{"compound": "Zr4CP4", "space_group": "I4/mmm", "system": "(100)-oriented surface, d_slab = 4.6 Å", "method": "r²SCAN", "ionization potential [eV]": 4.32}
{"compound": "ordered Mg0.5Zn0.5Se", "space_group": "P3m1", "system": "(11-20)-oriented surface, d_slab = 6.1 Å", "method": "LDA", "ionization potential [eV]": 6.20}
{"compound": "chalcopyrite CdGeAs2", "space_group": "I-42d", "system": "(110)-oriented surface, d_slab = 16.8 Å", "method": "GGA-PBEsol", "ionization potential [eV]": 4.95}
{"compound": "Cd2CaAs2", "space_group": "P-3m1", "system": "(11-20)-oriented surface, d_slab = 8.7 Å", "method": "HSE", "ionization potential [eV]": 4.52}
{"compound": "PtSSe", "space_group": "P2_1/m", "system": "2D sheet, number of layers: 1", "method": "PBE+D3(BJ)", "ionization potential [eV]": 5.89}
{"compound": "AlGaPSb", "space_group": "R3m", "system": "(11-20)-oriented surface, d_slab = 8.2 Å", "method": "GGA-PBEsol", "ionization potential [eV]": 5.03}
{"compound": "Pb4TeSSe2", "space_group": "P4mm", "system": "(110) surface, 15.4 Å film", "method": "r²SCAN", "ionization potential [eV]": 4.40}
{"compound": "ordered PbS0.8Se0.2", "space_group": "C2/m", "system": "(100)-oriented surface, d_slab = 18.5 Å", "method": "HSE06@PBE", "remark": "doubtful: the step to a band edge, which was taken from another method's bands, may not hold here", "ionization potential [eV]": 4.92}
{"compound": "GaIn2Al3Te2Se4", "system": "2D sheet", "method": "GGA-PBE", "remark": "doubtful", "ionization potential [eV]": 5.81}
{"compound": "NaKTe", "space_group": "Pnma", "system": "(001)-oriented surface, d_slab = 4.6 Å", "method": "HSE06@PBE", "ionization potential [eV]": 3.67}
{"compound": "B8 MgTe", "system": "(10-10)-oriented surface, d_slab = 7.3 Å", "method": "HSEsol", "ionization potential [eV]": 6.17}
{"compound": "rutile (TiO2)", "system": "(001)-oriented surface, d_slab = 8.8 Å", "experiment": "ionisation energy 7.36 eV (single crystal, (001) face, photoelectron spectroscopy)", "method": "r²SCAN", "ionization potential [eV]": 6.63}
{"compound": "Ga2PAs", "space_group": "Pmn21", "system": "(100) surface, 5.9 Å film", "method": "r²SCAN", "ionization potential [eV]": 5.44}
{"compound": "ordered Sn0.5Si0.5O2", "space_group": "P-42_1m", "system": "(100)-oriented surface, d_slab = 8.9 Å", "method": "HSE06@PBE", "ionization potential [eV]": 9.00}
{"compound": "Pb3SnO4", "space_group": "I4mm", "system": "2D sheet, 2L", "method": "rev-vdW-DF2", "remark": "doubtful", "ionization potential [eV]": 4.96}
{"compound": "LaYO3", "space_group": "P3m1", "system": "(11-20) surface, 5.7 Å film", "method": "GGA-PBE", "ionization potential [eV]": 3.78}